barium chlorapatite (Ba5(PO4)3Cl): theory against experiment

Volume
- experiment: 16.68 Å³/atom (diffraction)
- calculated, r2SCAN meta-GGA: 16.77 Å³/atom
- calculated, HSE06 hybrid DFT: 16.85 Å³/atom

Density
- experiment: 4.83 g/cm³ (alforsite, apatite type)
- calculated, r2SCAN meta-GGA: 4.75 g/cm³
- calculated, HSE06 hybrid DFT: 4.72 g/cm³